At the HSE level, ThNBr in P4/nmm shows a calculated band gap of 3.67 eV. At the HSE level, ThSnF₈ in P4bm shows a calculated band gap of 4.18 eV. At the r²SCAN level, Ga2SnTe4 in I-4 shows a calculated band gap of 0.62 eV. At the HSE level, Cs2Zn5O6 in P-4m2 shows a calculated band gap of 2.84 eV. According to HSE, ZrNCl in P3̄m1 has a calculated band gap of 2.76 eV. When ZrNCl (R-3m) is measured, the band gap is 2.5 eV. At the r²SCAN+D4 level, B₂SeS in C2/m shows a calculated band gap of 2.12 eV. At the r²SCAN level, Sr₃Zn₂O₄Cl₂ in I4/mmm shows a calculated band gap of 0.89 eV. At the r²SCAN level, CsBaScGe₂O₇ in P1̄ shows a calculated band gap of 4.88 eV. At the HSE level, ThCl₄ in I4₁/amd shows a calculated band gap of 5.32 eV. According to HSE, TaSbO₅ in Cc has a calculated band gap of 4.14 eV. According to HSE, Ag9GaTe2S4 in P213 has a calculated band gap of 1.05 eV. According to HSE, ScInSeBr₂ in Pnma has a calculated band gap of 2.11 eV.